When Ta3PbC (Cmcm) is calculated with HISS, the volume is 17 Å³/atom.
We ran MACE-MPA-0 (machine-learned potential) on Au2GaSe3 (#9) and found that its volume is 26 Å³/atom.
We ran HSEsol on Na3TaSe4 (I-42m) and found that its volume is 32 Å³/atom.
When L12 GeMn3 (#221) is calculated with r²SCAN, the volume is 14 Å³/atom.
Measurements on NdRbS2 (R-3m) find a volume of 29.06 Å³/atom (293 K, diffraction). When NdRbS2 (#166) is calculated with CHGNet 0.3.0 (machine-learned potential), the volume is 30 Å³/atom.
We ran GGA-PBEsol on HfMo2V8W (#156) (under 10 GPa pressure) and found that its volume is 14 Å³/atom.
When AlW7 (#123) is calculated with TPSS, the volume is 16 Å³/atom.
As measured, C7H13ClN2O5 (P21/c) has a volume of 9.60 Å³/atom (293 K, diffraction). We ran rVV10 on C7H13ClN2O5 (#14) and found that its volume is 9 Å³/atom.
We ran SevenNet-l3i5 (machine-learned potential) on OSc2 (#164) and found that its volume is 15 Å³/atom.
When Mg2ZnHgSe4 (Cm) (-2% uniaxial strain along [100]) is calculated with GGA-PBEsol, the volume is 26 Å³/atom.
We ran optPBE-vdW on BeCd6Se7 (#146) and found that its volume is 28 Å³/atom.
When LaO4ScSr (#107) is calculated with MACE-MPA-0 (machine-learned potential), the volume is 15 Å³/atom.